DFT results

At the GGA-PBE level, Pd₂Os₈Hf₉ in #139 shows an average volume per atom of 17.3 A^3/atom.

According to r2SCAN meta-GGA, Al₄Be₄Fe₄Zr in #139 has an average volume per atom of 12.3 A^3/atom.

According to GGA-PBE, AlCuCs₂Cl₆ in #5 has an average volume per atom of 41.7 A^3/atom.

According to r2SCAN+U, FeMnY₂O₆ in #14 has an average volume per atom of 11.3 A^3/atom.

According to GGA-PBE, CdBaO₂ in #62 has an average volume per atom of 17.4 A^3/atom. As measured, it has a volume of 16.86 Å³/atom (diffraction).

According to r2SCAN+rVV10, NbIBr₃ in #5 has an average volume per atom of 31.0 A^3/atom.

According to HSEsol, Al₂RaSe₄ in #21 has an average volume per atom of 29.1 A^3/atom.

According to r2SCAN+U, Cr₈Tl₄O₂₅ in #8 has an average volume per atom of 15.8 A^3/atom.

At the GGA-PBE level, BaNa₄Te₃ in #166 shows an average volume per atom of 35.5 A^3/atom.

According to r2SCAN meta-GGA, CoRe₇N₂ in #12 has an average volume per atom of 12.5 A^3/atom.

At the r2SCAN meta-GGA level, InAuLa in #62 shows an average volume per atom of 25.6 A^3/atom. Experiment gives InAuLa (P-62m) a volume of 24.79 Å³/atom (diffraction).

According to r2SCAN meta-GGA, CaLi₂ in #70 has an average volume per atom of 28.6 A^3/atom. In the lab, CaLi2 (Fd-3m) shows a volume of 28.94 Å³/atom (diffraction).

According to r2SCAN meta-GGA, Zn₂Ni₅Lu₁₂ in #44 has an average volume per atom of 21.9 A^3/atom.

At the r2SCAN meta-GGA level, lithium metagermanate in #15 shows an average volume per atom of 8.4 A^3/atom. When Li2GeO3 (Cmc21) is measured, the volume is 10.66 Å³/atom (diffraction).

According to GGA-PBE, LiMgSn in P-62m has an average volume per atom of 22.2 A^3/atom.

According to GGA-PBE, ScVSi in P4/nmm has an average volume per atom of 16.7 A^3/atom.

According to r2SCAN meta-GGA, RhAc in #225 has an average volume per atom of 27.0 A^3/atom.

At the r2SCAN+rVV10 level, NbCa₂N₂ in #160 shows an average volume per atom of 15.9 A^3/atom.

According to r2SCANh, BPS4 in P-4n2 has an average volume per atom of 20.1 A^3/atom. Measurements on BPS4 (I222) find a volume of 22.15 Å³/atom (diffraction).

At the r2SCAN+rVV10 level, ordered Sn₀.₅Ge₀.₅S in #26 shows an average volume per atom of 22.7 A^3/atom.

At the GGA-PBE level, cubic antiperovskite PbSr₃N shows an average volume per atom of 29.6 A^3/atom.

According to r2SCAN meta-GGA, CsAsTeO₆ in #74 has an average volume per atom of 13.4 A^3/atom.

According to r2SCAN+rVV10, Gd₂GeCl₂ in #164 has an average volume per atom of 26.8 A^3/atom.

At the r2SCAN+D4 level, GaH2(BH4) in P21 shows an average volume per atom of 9.9 A^3/atom.

According to r2SCAN meta-GGA, HgMg₂Na₃As₃ in #129 has an average volume per atom of 23.3 A^3/atom.

According to GGA-PBEsol, AlMn₂V₂C₃ in #194 has an average volume per atom of 9.8 A^3/atom.

According to PBE+U, sodium nickel fluoride in #221 has an average volume per atom of 12.9 A^3/atom. Experimentally, NaNiF3 (Pnma) has a volume of 11.42 Å³/atom (293 K, diffraction).

At the r2SCAN meta-GGA level, ordered Ga₀.₅Al₀.₅N in #156 shows an average volume per atom of 10.9 A^3/atom.

At the r2SCAN meta-GGA level, δ-TiH2 in Fm-3m shows an average volume per atom of 7.1 A^3/atom. As measured, TiH2 (Fm-3m) has a volume of 7.25 Å³/atom (diffraction).

At the r2SCAN+D4 level, arsenic trioxide in #7 shows an average volume per atom of 14.3 A^3/atom. When As2O3 (P21/c) is measured, the volume is 16.56 Å³/atom (diffraction).

At the HSE06 hybrid DFT level, cubic lithium zinc antimonide shows an average volume per atom of 20.6 A^3/atom.

At the GGA-PBE level, VCsO₂S in #57 shows an average volume per atom of 29.3 A^3/atom.